Within WC, CsKNa2Te2 (P4mm) is found to have a calculated maximum gap around the Fermi energy of 1.840 eV and a calculated energy separation between the highest filled and lowest empty states of 1.840 eV. Within DFT (r2SCAN), Sn substituting for Sb (site 3 of 3) in Al8P2As3Sb3 (Cm) (1 in 6) is found to have a calculated maximum gap around the Fermi energy of 0.462 eV and a calculated energy separation between the highest filled and lowest empty states of 0.000 eV. Within hybrid DFT (HSE06), Sr2CaMoN4 (No. 31) is found to have a calculated maximum gap around the Fermi energy of 3.133 eV and a calculated energy separation between the highest filled and lowest empty states of 3.133 eV. Within PBE0, a neutral interstitial Ar atom in Cs2SrCdAs2 (No. 115) (calculated in a cell of 48 atoms) is found to have a calculated maximum gap around the Fermi energy of 1.932 eV and a calculated energy separation between the highest filled and lowest empty states of 1.932 eV. nevskite (BiSe) (No. 164) was studied in r²SCANh, where its calculated maximum gap around the Fermi energy equals 0.356 eV and its calculated energy separation between the highest filled and lowest empty states equals 0.356 eV. Within HISS, neutral antisite S on the Ga sublattice (next to 1 Ga, 2 S and 1 Se) in a sheet of Ga2SeS (calculated in a cell of 32 atoms) (remark: doubtful) is found to have a calculated maximum gap around the Fermi energy of 1.719 eV. Within vdW-DF, a Bi atom occupying a Te lattice site (site 1 of 2) in W3S4Te2 (No. 8) (on 1 of 6 sublattice sites) (remark: doubtful: the moment doesn't fit the electron count, so bands are partly filled on this k-mesh) is found to have a calculated maximum gap around the Fermi energy of 0.812 eV and a calculated energy separation between the highest filled and lowest empty states of 0.000 eV. Within RS-DDH, a S atom occupying an O lattice site in Cs2MoOCl5 (No. 107) (on 1 of 4 sublattice sites) is found to have a calculated maximum gap around the Fermi energy of 3.683 eV, a calculated energy separation between the highest filled and lowest empty states of 3.683 eV, a total spin moment ms of the cell of 4 Bohr magnetons and a maximum spin magnetic moment on a single atom of 0.869 Bohr magnetons. Sn2Si5CGe6 (P1) was studied in DFT (LDA), where its calculated maximum gap around the Fermi energy equals 0.337 eV and its calculated energy separation between the highest filled and lowest empty states equals 0.337 eV. An O atom occupying a N lattice site (site 3 of 4) in Y3Sc3In2N8 (No. 166) (on 1 of 24 sublattice sites) was studied in vdW-DF3-opt2, where its calculated maximum gap around the Fermi energy equals 0.510 eV and its calculated energy separation between the highest filled and lowest empty states equals 0.000 eV. RbH2OF (No. 62) was studied in AM05, where its calculated maximum gap around the Fermi energy equals 5.688 eV and its calculated energy separation between the highest filled and lowest empty states equals 5.688 eV. Within HSE06+D3(BJ), P substituting for Te in YSiTe3 (P-31m) (1 in 18) is found to have a calculated maximum gap around the Fermi energy of 1.301 eV and a calculated energy separation between the highest filled and lowest empty states of 0.000 eV. Experimentally, BiPO4 (P21/c) has a band gap of 4.49 eV (powder, diffuse reflectance). low-temperature monoclinic BiPO4 was studied in LC-ωPBE, where its calculated maximum gap around the Fermi energy equals 10.80 eV and its calculated energy separation between the highest filled and lowest empty states equals 10.80 eV. Within hybrid DFT (HSE06), Zn-kapellasite (H6Cu3ZnO6Cl2) is found to have a calculated maximum gap around the Fermi energy of 3.787 eV, a calculated energy separation between the highest filled and lowest empty states of 3.787 eV and a maximum spin magnetic moment on a single atom of 0.743 Bohr magnetons. Within GFN1-xTB (tight binding), Ge (P43212) is found to have a calculated maximum gap around the Fermi energy of 0.510 eV and a calculated energy separation between the highest filled and lowest empty states of 0.510 eV. Within MS2, a Te atom occupying an As lattice site (site 1 of 2) in Al3As2Sb (No. 186) (on 1 of 16 sublattice sites) is found to have a calculated maximum gap around the Fermi energy of 0.830 eV and a calculated energy separation between the highest filled and lowest empty states of 0.000 eV.